AlSb (F-43m), temperature: 300
functional: Boltzmann equation in the hybrid HSE06
average κL at room temperature (HSE06, BTE): 60.61 W/m-K
smallest principal value of the HSE06 BTE lattice thermal conductivity tensor at room temperature: 60.61 W/m-K
max-to-min anisotropy ratio of the phonon thermal conductivity at room temperature from HSE06 BTE calculations: 1.00
average phonon broadening relative to mode frequency at room temperature from the BTE with the HSE06 hybrid functional: 0.16 %
proportion of lattice thermal conductivity due to interband phonon tunnelling at room temperature (Boltzmann transport, HSE06): 0.40 %
experimental value: thermal conductivity 60 W/(m K) (sphalerite, 300 K)

ZrWO4 (P-1), spin-unpolarized
functional: r2SCAN+U
density: 8.02 g/cc

TlIn2GaTe4 (I222), (011) surface
functional: r2SCAN
E_surf: 0.1 J m-2

InAl2N3 (Cmc21)
functional: Boltzmann equation in the hybrid HSE06
proportion of lattice thermal conductivity due to interband phonon tunnelling at room temperature (Boltzmann transport, HSE06): 0.29 %
max-to-min anisotropy ratio of the phonon thermal conductivity at room temperature from HSE06 BTE calculations: 1.04
smallest principal value of the HSE06 BTE lattice thermal conductivity tensor at room temperature: 65.69 W/m-K
mean relative phonon linewidth at room temperature (HSE06): 0.4 %
average κL at room temperature (HSE06, BTE): 67.41 W/m-K

Ga2AlN3 (Cmc21)
functional: DD-RSH-CAM with spin-orbit coupling
computed band gap Eg: 4.6 eV
experimental value: Ga2AlN3 (alloy, P63mc): band gap 4.09 eV (film, photoluminescence peak)

Ca(OH)Cl (P63mc)
functional: HSE06+D3
formation energy: -2.3 eV per atom

AgScO2 (P63/mmc)
functional: r2SCAN
V/N: 14 Å³ per atom

Zn5Te4Se (P3m1)
functional: DD-r2SCANH with spin-orbit coupling
DD-r²SCANH direct–fundamental gap difference Eg,dir − Eg: 0.00 eV